Calculated properties

When CuNi3Ca2SiGe [P3m1] is calculated with DFT-PBEsol, the density of states within about 0.2 eV of the Fermi level is 0.512 states/eV per atom, the shear modulus (Hill average) is 43.88 GPa, the Young's modulus (Hill average) is 111.5 GPa, the elastic constant C11 is 216.6 GPa, the elastic constant C12 is 74.65 GPa and the elastic constant C13 is 24.07 GPa.
When Ru2CoPt4Ag [P4/mmm] is calculated with DFT-PBEsol, the lowest optical phonon at the zone centre (negative if imaginary) is 85.61 cm⁻¹.
We ran TPSS on Ca2BaNP [P4/mmm] (at 3 GPa) and found that its volume is 23.6 Å³/atom.
When YB6 [Pm-3m] (+2% biaxial strain in the (110) plane) is calculated with DFT-HSE06, the computed band gap is 0.00 eV.
As measured, Cu4Ti3 (I4/mmm) has an ordered moment of 0.17 μB (single crystal, for Ti, 5 K, single-crystal neutron diffraction). We ran DFT-PBEsol on Cu4Ti3 [I4/mmm] and found that its density of states within about 0.2 eV of the Fermi level is 0.523 states/eV per atom, its spin polarisation near the Fermi level is 1.71 % and its largest spin moment on one atom is 0.249 μB.
When V2Hf2SiGe [Cmcm] is calculated with DFT-r2SCAN, the density of states within about 0.4 eV of the Fermi level is 0.519 states/eV per atom.
When rhombohedral CuLaO3 (-0.5% biaxial strain in the (0001) plane) is calculated with vdW-DF-cx, the density of states within about 0.2 eV of the Fermi level is 0.279 states/eV per atom, the energy relative to the unstrained cell is 0.420 meV/atom and the mean in-plane stress, positive in tension is -1.273 GPa.
We ran DFT-PBEsol on CdMnS2 [Cm] (+1% biaxial strain in the (100) plane, other dimensions held) (remark: doubtful) and found that its hole mass (harmonic mean over directions) is 0.646 m_e.